DFT results

[BLYP] C2 Mo1 Zr1 (R3m, no. 160): V/N = 12.2 A^3/atom
[PBEsol] Cu1 Nb2 O1 S5 (P1, no. 1): V/N = 20.6 A^3/atom
[WC] wurtzite AlN (P63mc, no. 186): V/N = 10.6 A^3/atom [lab value: volume 10.43 Å³/atom (diffraction)]
[HSE06] Au1 Ca1 Pt1 Sr1 (F-43m, no. 216): V/N = 24.6 A^3/atom
[AM05] Cd1 O6 Si1 Y2 (R-3, no. 148): V/N = 11.7 A^3/atom
[LDA] CaInBr3 (Cmcm): V/N = 29.3 A^3/atom
[MACE-MPA-0 (machine-learned potential)] Co3 Mn2 Ni3 Pt3 W1 (P-1, no. 2): V/N = 13.0 A^3/atom
[SevenNet-l3i5+D3(BJ) (machine-learned potential)] Cl4 Cs2 O2 Os1 (C2/m, no. 12): V/N = 27.2 A^3/atom
[MS-PBEl] Ag3 Pt1 (Pm-3m, no. 221): V/N = 16.4 A^3/atom
[HSE06] ordered In0.25Al0.75As0.25Sb0.75 (R3m, no. 160): V/N = 29.1 A^3/atom
[r2SCAN] Al4 Ga1 N2 P3 (I-4m2, no. 119), -0.8% biaxial strain in the (001) plane: V/N = 15.7 A^3/atom
[MACE-MPA-0 (machine-learned potential)] Ba1 F1 Na1 S1 (P4/nmm, no. 129), +3.6% uniaxial strain along [001]: V/N = 23.6 A^3/atom
[r2SCAN] Cd1 Se6 Zn5 (P3m1, no. 156): V/N = 23.7 A^3/atom
[r2SCAN] B8 Cr3 V1 (P6/mmm, no. 191): V/N = 7.8 A^3/atom
[HSE06] Mo1 Ta4 (P-1, no. 2): V/N = 17.6 A^3/atom
[HSE06] Ca1 O6 P2 (C2/m, no. 12): V/N = 13.4 A^3/atom [lab value: Ca1 O6 P2 (Cc): volume 13.07 Å³/atom (296 K, diffraction)]
[PBEsol] Ag3In2 (P-3m1): V/N = 20.5 A^3/atom
[HSE06] Hf2 La1 Na1 O6 (R3, no. 146): V/N = 13.3 A^3/atom
[PBEsol] Ba1 Ni2 Pt3 (P6/mmm, no. 191): V/N = 17.0 A^3/atom
[LDA] In1 Li1 S2 (P-4m2, no. 115): V/N = 21.4 A^3/atom [lab value: In1 Li1 S2 (Pna21): volume 22.43 Å³/atom (diffraction)]
[MACE-MPA-0 (machine-learned potential)] Cs2Ni2CoS4 (Fmmm) (remark: doubtful: it relaxed to a cell whose proportions differ from the given one's by over 8%): V/N = 26.8 A^3/atom
[SCAN] Ag1 Mo1 Zr2 (P4/mmm, no. 123): V/N = 19.2 A^3/atom
[MACE-MPA-0 (machine-learned potential)] CuInSiTe4 (I-4): V/N = 32.3 A^3/atom
[SG4] I2 K1 Tl1 (R3m, no. 160), +4.5% uniaxial strain along [11-20]: V/N = 43.5 A^3/atom
[r2SCAN] Br2 I1 Tl1 (P63/mmc, no. 194): V/N = 49.7 A^3/atom
[r2SCAN] Ag2 Au1 Rb1 S2 (C2/m, no. 12): V/N = 28.5 A^3/atom
[PET-OMat-S+D3(BJ) (machine-learned potential)] chalcopyrite MgSiAs2, -2% biaxial strain in the (110) plane: V/N = 22.7 A^3/atom
[r2SCAN+rVV10] Ge4 Hf4 Ni1 Pt3 (R3m, no. 160): V/N = 18.4 A^3/atom
[HSE06+D3(BJ)] N2 O1 S3 (Cc, no. 9), at 2 GPa: V/N = 16.1 A^3/atom
[vdW-DF-cx] Ag1 Ca2 P2 Pd1 (P-6m2, no. 187): V/N = 20.0 A^3/atom
[r2SCAN] Be2 P2 Sr1 (P-3m1, no. 164): V/N = 17.5 A^3/atom
[HSE06] Hf2 Mn1 Pt4 V1 (Cmmm, no. 65): V/N = 16.4 A^3/atom